Computed values

Crystal & Space group & Case & Method & Remark & Result & lab value \\
\hline
rhombohedral Sb & R-3m & at 1 GPa & PBEsol+D3 & doubtful & D(E) averaged from about 0.2 eV below to about 0.2 eV above E$_{F}$ 0.096 states/eV per atom & - \\
4H-Ag & P63/mmc & -3% biaxial strain in the (0001) plane & LDA & - & D(E) averaged from about 0.2 eV below to about 0.2 eV above E$_{F}$ 0.262 states/eV per atom; average electron speed at the Fermi level 14.15 10⁵ m/s; average in-plane stress (tensile positive) -9.870 GPa & - \\
PdW$_{2}$B$_{2}$ & No. 71 & in the unit cell of W$_{2}$CoB$_{2}$ & LDA & - & D(E) averaged from about 0.2 eV below to about 0.2 eV above E$_{F}$ 0.304 states/eV per atom & - \\
TaHf$_{2}$C$_{3}$ & No. 164 & - & r²SCAN & - & D(E) averaged from about 0.2 eV below to about 0.2 eV above E$_{F}$ 0.213 states/eV per atom; Hill shear modulus 217.4 GPa; Hill-averaged Young's modulus 516.9 GPa; stiffness matrix element C11 561.2 GPa; stiffness matrix element C12 129.7 GPa; stiffness matrix element C13 139.7 GPa & - \\
rock-salt zirconium nitride & No. 225 & - & r²SCAN & - & D(E) averaged from about 0.2 eV below to about 0.2 eV above E$_{F}$ 0.324 states/eV per atom; average electron speed at the Fermi level 10.46 10⁵ m/s; free-carrier plasma energy averaged over all directions 8.923 eV; directionally averaged resistivity–mean free path product 6.657 10⁻¹⁶ Ω m² & ZrN (Fm-3m): plasma energy 8.08 eV (film, Drude-Lorentz fit to a published dielectric function) \\
Pt$_{2}$GeSi & No. 123 & in the unit cell of Ru$_{2}$GeSi & GGA-PBEsol & - & D(E) averaged from about 0.2 eV below to about 0.2 eV above E$_{F}$ 0.277 states/eV per atom; average electron speed at the Fermi level 10.14 10⁵ m/s; free-carrier plasma energy averaged over all directions 7.783 eV; ħω_p,ab 8.027 eV; ω$_{p}$ ∥ c 7.272 eV; directionally averaged resistivity–mean free path product 8.541 10⁻¹⁶ Ω m² & - \\
scandium dihydride & No. 225 & in the unit cell of TiH$_{2}$ & GGA-PBE & - & D(E) averaged from about 0.2 eV below to about 0.2 eV above E$_{F}$ 0.195 states/eV per atom; average electron speed at the Fermi level 6.371 10⁵ m/s & - \\
CoPtO$_{2}$ delafossite & - & - & r²SCAN & doubtful & D(E) averaged from about 0.2 eV below to about 0.2 eV above E$_{F}$ 0.113 states/eV per atom & - \\
AgMgPdSn & F-43m & on the lattice of LiMgPdSn & optB88-vdW & - & D(E) averaged from about 0.2 eV below to about 0.2 eV above E$_{F}$ 0.253 states/eV per atom; average electron speed at the Fermi level 10.93 10⁵ m/s & - \\
B2 YAu & No. 221 & - & AM05 & - & D(E) averaged from about 0.2 eV below to about 0.2 eV above E$_{F}$ 0.613 states/eV per atom; average electron speed at the Fermi level 5.992 10⁵ m/s; free-carrier plasma energy averaged over all directions 5.364 eV; directionally averaged resistivity–mean free path product 11.80 10⁻¹⁶ Ω m² & - \\
hexagonal titanium diboride & - & - & r²SCAN & - & D(E) averaged from about 0.2 eV below to about 0.2 eV above E$_{F}$ 0.129 states/eV per atom; free-carrier plasma energy averaged over all directions 3.793 eV; ħω_p,ab 3.891 eV; ω$_{p}$ ∥ c 3.590 eV; directionally averaged resistivity–mean free path product 21.99 10⁻¹⁶ Ω m²; ab-plane ρ × λ 20.31 10⁻¹⁶ Ω m² & - \\
face-centered cubic platinum & - & - & r²SCAN & - & D(E) averaged from about 0.2 eV below to about 0.2 eV above E$_{F}$ 1.736 states/eV per atom; average electron speed at the Fermi level 4.389 10⁵ m/s; Hill shear modulus 48.55 GPa; Hill-averaged Young's modulus 137.5 GPa; stiffness matrix element C11 329.7 GPa; stiffness matrix element C12 245.2 GPa & shear modulus 60.9 GPa (annealed), Young's modulus 168 GPa (293 K), C11 347 GPa (fcc), C12 251 GPa (fcc) \\
In$_{2}$Li$_{3}$ & No. 166 & - & GGA-PBEsol & - & D(E) averaged from about 0.2 eV below to about 0.2 eV above E$_{F}$ 0.209 states/eV per atom; free-carrier plasma energy averaged over all directions 5.442 eV; ħω_p,ab 5.786 eV; ω$_{p}$ ∥ c 4.680 eV; directionally averaged resistivity–mean free path product 16.65 10⁻¹⁶ Ω m²; ab-plane ρ × λ 14.89 10⁻¹⁶ Ω m² & - \\
MoNiAl2 & Fm-3m & - & r²SCAN & - & D(E) averaged from about 0.2 eV below to about 0.2 eV above E$_{F}$ 0.794 states/eV per atom; average electron speed at the Fermi level 4.116 10⁵ m/s & - \\
BV2 & P-3m1 & on the lattice of CV2 & GGA-PBEsol & - & D(E) averaged from about 0.2 eV below to about 0.2 eV above E$_{F}$ 0.675 states/eV per atom; average electron speed at the Fermi level 3.412 10⁵ m/s; free-carrier plasma energy averaged over all directions 4.694 eV; ħω_p,ab 5.205 eV; ω$_{p}$ ∥ c 3.454 eV; directionally averaged resistivity–mean free path product 8.592 10⁻¹⁶ Ω m² & - \\
tetragonal cesium superoxide & No. 139 & +3% (110) biaxial strain & GGA-PBE & - & D(E) averaged from about 0.2 eV below to about 0.2 eV above E$_{F}$ 2.266 states/eV per atom; average electron speed at the Fermi level 0.826 10⁵ m/s & - \\
NiRuSi$_{2}$ & No. 123 & - & LDA & - & D(E) averaged from about 0.2 eV below to about 0.2 eV above E$_{F}$ 0.346 states/eV per atom; average electron speed at the Fermi level 4.796 10⁵ m/s & - \\
ZrC$_{2}$ & No. 191 & in the unit cell of ZrB$_{2}$ & WC & - & D(E) averaged from about 0.2 eV below to about 0.2 eV above E$_{F}$ 0.324 states/eV per atom; average electron speed at the Fermi level 7.975 10⁵ m/s & - \\
TiNbN2 & P-6m2 & on the lattice of TiMoN2 & GGA-PBE & - & D(E) averaged from about 0.2 eV below to about 0.2 eV above E$_{F}$ 0.607 states/eV per atom; average electron speed at the Fermi level 2.489 10⁵ m/s & - \\
WSiC$_{2}$ & No. 115 & - & SCAN & - & D(E) averaged from about 0.2 eV below to about 0.2 eV above E$_{F}$ 0.653 states/eV per atom; average electron speed at the Fermi level 4.190 10⁵ m/s & - \\
Pt2Al3 & P-3m1 & - & LAK & - & D(E) averaged from about 0.2 eV below to about 0.2 eV above E$_{F}$ 0.163 states/eV per atom & - \\
NbMo$_{3}$N$_{4}$ & No. 123 & in the unit cell of Ti$_{3}$NbN$_{4}$ & GGA-PBE & - & D(E) averaged from about 0.2 eV below to about 0.2 eV above E$_{F}$ 0.636 states/eV per atom & - \\
face-centered tetragonal indium & - & +1% (110) biaxial strain & GGA-PBEsol & - & D(E) averaged from about 0.2 eV below to about 0.2 eV above E$_{F}$ 0.433 states/eV per atom; average electron speed at the Fermi level 15.34 10⁵ m/s; free-carrier plasma energy averaged over all directions 10.63 eV; directionally averaged resistivity–mean free path product 7.069 10⁻¹⁶ Ω m²; average in-plane stress (tensile positive) -0.075 GPa & unstrained In (I4/mmm): plasma energy 10.9 eV (unrestricted Drude plus two-Lorentz fit) \\
PdCuSn2 & P-3m1 & - & r²SCAN & - & D(E) averaged from about 0.2 eV below to about 0.2 eV above E$_{F}$ 0.309 states/eV per atom; average electron speed at the Fermi level 10.80 10⁵ m/s; Hill shear modulus 35.12 GPa; Hill-averaged Young's modulus 94.59 GPa; stiffness matrix element C11 131.7 GPa; stiffness matrix element C12 95.33 GPa & - \\